Simulation summary

crystal	symmetry	case	functional	remark	result	experiment
ordered Sn0.4Si0.1Ge0.5	Imm2	-	rSCAN	-	calculated energy gap 0.00 eV	-
Pb3SiS8	R-3m	(0001) biaxial strain, ε = -0.8%	LDA	-	DOS near E_F (about ±0.4 eV) 0.334 states/eV per atom; strain energy 0.599 meV per atom; mean in-plane normal stress in the tension-positive convention -0.469 GPa	-
ordered Ba0.5Sr0.5TiO3	P4mm	-	PBE	without LO-TO splitting	highest optical phonon frequency at Γ 766 cm^-1	-
NaMnP	P4/nmm	-	PBEsol	-	atomic volume 16.1 A^3/atom	-
bismuth monotelluride	Fm-3m	(110) biaxial strain, ε = +1%	LDA	-	DOS near E_F (about ±0.2 eV) 0.763 states/eV per atom; strain energy 0.453 meV per atom; mean in-plane normal stress in the tension-positive convention 0.424 GPa	-
Cu3In2AlO6	C2/m	-	PBE	-	calculated energy gap 0.51 eV	-
SnVSe4	P2/m	[010] axis strained uniaxially by -4.5%	rVV10	-	magnetic moment 0.00 Bohr magnetons per atom	-
tetragonal AgI	P4/nmm	+1.5% biaxial strain in the (001) plane	PBE+D3	-	atomic volume 31.9 A^3/atom	unstrained AgI (P6mm): volume = 34.45 Å³/atom (diffraction)
Zn2CdTe3	P3m1	at 2 gigapascals	PET-MAD-S 1.6 (machine-learned potential)	-	atomic volume 29.4 A^3/atom	-
BiGaMn6	P-6m2	ε = +1.6% along [0001], all other strain components zero	PBE	-	magnetic moment 1.35 Bohr magnetons per atom	-
ScSi3	Pm-3m	using the ScGa3 cell parameters	LDA	-	longitudinal sound velocity v_l (polycrystalline) 6.011 km s⁻¹; polycrystalline transverse sound velocity 3.283 km s⁻¹; elastic Debye temperature θ_D 431.6 K	-
hcp potassium	P63/mmc	-	PBE	without LO-TO splitting	highest optical phonon frequency at Γ 74 cm^-1	-
wurtzite aluminum antimonide	P63mc	(11-20) biaxial strain, ε = -2.4%	PBE	doubtful	average high-frequency dielectric constant 11.59; direction-averaged n(0) 3.404	unstrained AlSb (cubic, F-43m): electronic permittivity = 10.24; unstrained AlSb (zincblende, F-43m): refractive index = 3.4 (300 K)
FePdNiPt	P4/mmm	-	PBEsol	-	spin polarization around the Fermi energy -58.94 %; largest single-site spin moment (m_max) 3.087 μ_B	-
ordered SnS1.5Se0.5	-	two-dimensional crystal	PBEsol	doubtful	ionization potential 6.23 eV	-
Rh2WTi	P4/mmm	(001) biaxial strain, ε = +1.6%	PBEsol	-	out-of-plane strain normal to (001) -1.513 %	-
tetragonal hafnium oxide	-	(001) biaxial strain, ε = +0.5%	HSE06@PBE	-	calculated minimum direct energy gap 6.557 eV	unstrained HfO2 (phase not stated): smallest direct gap = 5.9 eV
ordered Sn0.625Si0.375	P3m1	-	SevenNet-l3i5 (machine-learned potential)	-	Hill-averaged shear modulus G_H 15.98 GPa; aggregate Young's modulus Y (VRH) 43.46 GPa; single-crystal elastic constant C11 71.34 GPa; single-crystal elastic constant C12 39.15 GPa; single-crystal elastic constant C13 39.36 GPa; single-crystal elastic constant C33 88.90 GPa	-
ZnMg2O3	P3m1	P3m1 ordering, 33% unlike pairs	PBEsol	-	formation energy per atom -2.30 eV atom⁻¹	-
ZrNbSr2O6	P4/mmm	-	PBE+U	-	DOS near E_F (about ±0.2 eV) 0.230 states/eV per atom; Hill-averaged shear modulus G_H 83.15 GPa; aggregate Young's modulus Y (VRH) 213.0 GPa; single-crystal elastic constant C11 328.8 GPa; single-crystal elastic constant C12 77.83 GPa; single-crystal elastic constant C13 81.48 GPa	-
Ta3HfO8	C2/m	-	PET-OMat-S (machine-learned potential)	-	Hill-averaged shear modulus G_H 94.47 GPa; aggregate Young's modulus Y (VRH) 250.1 GPa	-
Sn2Au3Ag3	R3m	-	PBEsol	-	formation energy per atom -0.02 eV atom⁻¹	-
BN	F-43m	-	PBE	-	average high-frequency dielectric constant 4.615	electronic permittivity = 4.46
In6P5As	C222	(001) biaxial strain, ε = -2.4%	r2SCAN	-	strain energy 8.962 meV per atom; mean in-plane normal stress in the tension-positive convention -2.345 GPa	-